DFT results

| crystal | symmetry | system | theory | remark | calculated band gap [eV] | experiment |
|---|---|---|---|---|---|---|
| trigonal CoNiV<sub>2</sub>Sb<sub>4</sub> | P-3m1, #164 | +1.5% biaxial strain parallel to (0001), zero out-of-plane strain | PBEsol | - | 0.00 | - |
| HgZn7S7Se | P3m1 | - | r2SCAN | - | 0.69 | - |
| tetragonal CrAl<sub>3</sub> | I4/mmm, #139 | -2% uniaxial strain parallel to [001] | HSE06 | not the ground state | 0.00 | - |
| spinel Ni<sub>2</sub>GeO<sub>4</sub> | - | +3% uniaxial strain parallel to [110] | HSE06 | - | 3.77 | - |
| α-quartz GeO<sub>2</sub> | P3<sub>1</sub>21, #152 | -3% [0001] uniaxial strain, lateral dimensions fixed | LDA | - | 3.50 | unstrained GeO2 (hexagonal, quartz type, P3121): band gap = 6.6 eV |
| hexagonal KPbGeO<sub>3</sub>F | P-6m2, #187 | - | TASK | - | 4.38 | - |
| orthorhombic Fe<sub>7</sub>Ni | Pmmm, #47 | (001)-plane biaxial strain: -2.25% | r2SCAN | - | 0.00 | - |
| tetragonal NaZnAsO<sub>4</sub> | I-4, #82 | - | HSE06 | - | 4.92 | - |
| monoclinic Al<sub>2</sub>Ge<sub>2</sub>O<sub>7</sub> | C2/m, #12 | P = 9 GPa | DSH | - | 7.74 | - |
| tetragonal MgMnRu<sub>4</sub>Ga<sub>2</sub> | P4/mmm, #123 | P4/mmm-ordered, unlike-pair fraction 100% | PBEsol | - | 0.00 | - |
| Tl2HCl | P4/mmm | - | LDA | doubtful: the gap is so narrow that the bands may be crossed or inverted | 0.14 | - |
| hexagonal WTe<sub>2</sub> | P-6m2, #187 | (0001)-plane biaxial strain: -1% | HSE03 | - | 1.22 | WTe2 (Pmn21): band gap = 0.07 eV (nanostructure, 1 layer, micro-focus laser ARPES at 30-40 K) |
| triclinic Pb<sub>5</sub>GeO<sub>8</sub> | P-1, #2 | in the SnPb<sub>5</sub>O<sub>8</sub> lattice | LAK | - | 2.59 | - |
| rhombohedral BaReF<sub>6</sub> | R-3m, #166 | - | PBEsol | - | 1.59 | - |
| trigonal Pb<sub>2</sub>Mg<sub>2</sub>SSe<sub>3</sub> | P3m1, #156 | - | QSGW | - | 2.35 | - |
| orthorhombic C<sub>2</sub>F<sub>3</sub>N | Cmc2<sub>1</sub>, #36 | P = 3 GPa | GW (G0W0 from HSE06) | - | 12.36 | - |
| R-Nb2O5 | C2/m | +1.5% biaxial strain in the (100) plane | r2SCAN | - | 2.81 | unstrained Nb2O5 (amorphous): band gap = 3.4 eV |
| W4SeTe7 | Pm | +2.4% uniaxial strain along [100] | GW (G0W0 from PBEsol) | - | 0.98 | - |
| tetragonal Ta<sub>2</sub>Ir<sub>2</sub>Zn | P4/mbm, #127 | - | WC | - | 0.00 | - |
| monoclinic Mg<sub>4</sub>Pd<sub>6</sub>SnPb | C2/m, #12 | - | SOGGA11 | - | 0.00 | - |
| tetragonal Li<sub>4</sub>RuO<sub>4</sub> | I4/m, #87 | - | PBEsol | - | 0.00 | - |
| orthorhombic Fe<sub>2</sub>CoNiGe<sub>8</sub> | Immm, #71 | +1.6% biaxial strain parallel to (010), zero out-of-plane strain | HSE06 | - | 0.00 | - |
| orthorhombic AgCNS | - | +1% uniaxial strain parallel to [001] | GW (G0W0 from r²SCAN) | - | 3.89 | AgCNS (C2/c): band gap = 3.4 eV (powder, nanostructure, diffuse reflectance) |
| triclinic In<sub>2</sub>Ga<sub>2</sub>B<sub>4</sub>AsP<sub>7</sub> | P1, #1 | P1-ordered, unlike-pair fraction 32% | PBEsol | doubtful: a label or description may not fit the structure that was computed | 0.28 | - |